According to GFN1-xTB (tight binding), Ag7P (No. 225) has a volume of 18.2 Å^3/atom.
At the DFT-PBEsol level, wolframite-type MgMoO4 (P2/c) shows a theoretical direct gap E_g,dir of 2.623 eV. Experiment gives MgMoO4 (C2/m) an optical gap of 4.97 eV (the energy at which the edge's Urbach tails converge, from 100 to 500 K, by optical absorption, on a single crystal).